Calculated properties

[DFT (r2SCAN)] hafnium(IV) nitride in Pnma: volume per atom = 12 Å³ per atom [measured: Hf3N4 (I-43d): volume = 10.75 Å³/atom (diffraction)]
[DFT (r2SCAN)] Ca₃Hf₄O₁₂Sr in R3: volume per atom = 13 Å³ per atom
[DFT (r2SCAN)] AgAu₃O₈Sc₄ in P2/m: volume per atom = 14 Å³ per atom
[r²SCAN+rVV10] Li₂₉MgZnO(CN₂)₁₅(NH₂) in Cm: volume per atom = 12 Å³ per atom
[DFT (r2SCAN)] Ru2MnSn in I4/mmm: volume per atom = 15 Å³ per atom
[DFT (r2SCAN)] Hf₃InNi₃Pt₉ in P6̄m2: volume per atom = 15 Å³ per atom
[DFT (r2SCAN)] AsFe₂LaN in Cmcm: volume per atom = 15 Å³ per atom
[DFT (r2SCAN)] manganese aluminum germanide in P4mm: volume per atom = 15 Å³ per atom [measured: MnAlGe (P4/nmm): volume = 15.15 Å³/atom (diffraction)]
[revTPSS] Cr2Si in I4/mmm: volume per atom = 11 Å³ per atom
[DFT (r2SCAN)] CoIr in R-3m: volume per atom = 13 Å³ per atom
[r²SCAN+rVV10] CsLiAl2Te2Se2 in C2/m: volume per atom = 31 Å³ per atom
[DFT (r2SCAN)] Nb₄O₇ in P1̄: volume per atom = 14 Å³ per atom